At the DFT-PBE level, titanium tantalum aluminum carbide (TiTa8AlC6) (space group P-6m2) ([11-20] axis strained uniaxially by -2%) (remark: doubtful: the cells may differ in a second way, such as a distortion that only some of them made, so their differences needn't come from the stated change) shows a magnetic moment per atom of 0.0 μB/atom. At the PET-OMAD-S (machine-learned potential) level, C11b HfPd2 (+0.8% equibiaxial strain in (001)) shows a volume of 17 Å3/atom. According to DFT-PBEsol, Ni2CuSn (space group Ama2) (+0.5% biaxial strain in the (001) plane) has an a of 4.258 Å, a b lattice parameter of 9.268 Å, a lattice parameter c of 5.225 Å, a density of 9.652 g cm⁻³, an average nearest-neighbor distance ⟨dNN⟩ of 2.526 Å and a shortest Cu–neighbor distance in the first coordination shell of 2.497 Å. According to rigid-ion Morse (force field), Zn4SnSiO8 (space group I-4) has a min. optical phonon freq. at Γ (imag. as negative) of 95.33 1/cm. According to PBE+rVV10L, tungsten molybdenum selenide (WMoSe4) (space group P-6m2) has a calculated min. direct gap of 1.291 eV. When WMoSe4 (alloy, P63/mmc) is measured, the smallest direct gap is 1.6 eV (80 K, reflectance). At the DFT (r2SCAN) level, L12 ScPt3 (space group Pm-3m) shows a compression modulus of 220 GPa. According to DFT-PBE, marcasite-type RuAs2 (+2.4% equibiaxial strain in (001)) has an E_strained − E_unstrained of 22.34 meV atom⁻¹ and an average in-plane normal stress (+ tensile, − compressive) of 8.170 GPa. According to LAK, lead hafnium ruthenium oxide (Pb2HfRuO6) (space group C2/m) has a magnetic moment per atom of 0.2 μB/atom. At the HSE06@PBE level, BaGeF4 (space group P4/nmm) shows a calculated min. direct gap of 5.156 eV. At the DFT-PBE level, indium gallium oxide (InGa3O6) (space group R-3) shows a calculated min. direct gap of 1.913 eV. In experiments on In0.5Ga1.5O3 (alloy, monoclinic beta-Ga2O3 type (dominant), C2/m), the band gap is 4.55 eV (film). According to vdW-DF-cx, HfZr3O8 (space group Amm2) (-3% biaxial strain in the (001) plane, other dimensions held) has an average electron effective mass of 0.88 m_e. At the DFT-PBE level, LaSiGeTaO8 (space group I-4m2) ((100) biaxial strain, ε∥ = +1.5%, ε⊥ = 0) shows an E_strained − E_unstrained of 7.702 meV atom⁻¹ and an average in-plane normal stress (+ tensile, − compressive) of 6.250 GPa. According to rSCAN, ScNbN2Cl2 (space group P-6m2) has a calculated VBM–CBM gap of 0.0 eV. At the DFT-PBE level, barium copper tin selenide (BaCu2SnSe4) (space group Ama2) (-2% equibiaxial strain in (001)) shows an a of 11.00 Å, a b lattice parameter of 11.22 Å, a lattice parameter c of 6.942 Å, a density of 5.416 g cm⁻³, an average nearest-neighbor distance ⟨dNN⟩ of 2.585 Å and a shortest Sn–neighbor distance in the first coordination shell of 2.592 Å. In experiments on BaCu2SnSe4 (Ama2), a = 11.101 Å (single crystal, 296 K, single-crystal X-ray diffraction, on the paper's own axes). In experiments on unstrained BaCu2SnSe4 (orthorhombic, Ama2), the density is 5.555 g/cm³ (calculated from X-ray cell). At the rev-vdW-DF2 level, hafnium titanium oxide (HfTiO4) (space group C2/m) ((001) biaxial strain, ε∥ = +1.6%, ε⊥ = 0) shows an average electron effective mass of 0.89 m_e. According to DFT-PBEsol, ZrSnSi8C10 (space group R3m) has a volume of 11 Å3/atom. At the DFT (LDA) level, Al2SiO5 (space group Cmcm) shows a calculated min. direct gap of 5.698 eV. Measurements on Al2SiO5 (Pnma) find a band gap of 9.1 eV (single crystal, XPS valence edge plus core-level electron energy loss onset). At the DFT-PBEsol level, CdZnSi2O6 (space group R3) (-3% uniaxial strain along [1-100]) shows a calculated VBM–CBM gap of 3.0 eV. At the PBE+U level, indium manganese nickel oxide (In3MnNi2O9) (space group Cmcm) shows a magnetic moment per atom of 0.4 μB/atom. At the MACE-MPA-0 (machine-learned potential) level, PbMoO2S (space group P4/mmm) shows a volume of 17 Å3/atom. At the DFT-PBE level, LaNbO4 (space group P21/c) shows a density of 5.683 g cm⁻³, an average nearest-neighbor distance ⟨dNN⟩ of 2.041 Å, an a of 5.911 Å, a b lattice parameter of 5.221 Å, a lattice parameter c of 5.843 Å and an angle β between the conventional lattice vectors a and c of 106.6 °. In the lab, LaNbO4 (monoclinic, C2/c) shows a density of 5.906 g/cm³ (powder, X-ray density, XRD unit cell). At the DFT-PBE level, Ta2VMn3Ga3 (space group Ima2) shows a magnetic moment per atom of 0.4 μB/atom. According to DFT-PBEsol, Ga2AlBN4 (space group Pm) (-1% equibiaxial strain in (001)) has a volume of 9 Å3/atom. According to MACE-MPA-0 (machine-learned potential), sodium niobium bismuth oxide (Na2NbBiO6) (space group R-3) has a min. optical phonon freq. at Γ (imag. as negative) of -27.78 1/cm. At the DFT-PBEsol level, zirconium tin platinum selenide (ZrSn2PtSe8) (space group C2/m) (in the ZrSn2PtS8 lattice) shows a density of states within about 0.4 eV of the Fermi energy of 0.261 states/eV per atom. At the DFT-PBE level, defect chalcopyrite ZnAl2Se4 (remark: doubtful) shows a hole effective mass (harmonic mean over directions) of 0.431 m_e. According to MACE-MPA-0 (machine-learned potential), lead mercury zinc selenide (Pb6HgZnSe8) (space group P2/m) has a VRH shear modulus G of 14.57 GPa and an E_Hill of 36.68 GPa. According to DFT-PBEsol, gallium aluminum phosphide (Ga7AlP8) (space group P-4m2) (+2.4% equibiaxial strain in (001)) has a calculated min. direct gap of 1.110 eV. According to PBE0@PBE, rubidium platinum palladium carbide (Rb4PtPdC4) (space group P-3m1) (-3% equibiaxial strain in (0001)) has a calculated VBM–CBM gap of 3.2 eV. At the MACE-MPA-0 (machine-learned potential) level, AgAl3 (space group C2/m) (started as P-1) shows a volume of 17 Å3/atom. According to DFT (LDA), sodium strontium tantalum sulfide (NaSr2TaS6) (space group Fm-3m) has a density of states within about 0.2 eV of the Fermi energy of 0.780 states/eV per atom. According to DFT-PBE, cubic perovskite PbZrO3 has a compression modulus of 154 GPa. Experiment gives PbZrO3 (orthorhombic (I), Pbam) a bulk modulus of 154 GPa (Birch-Murnaghan fit with K' fixed at 4, high-pressure X-ray diffraction).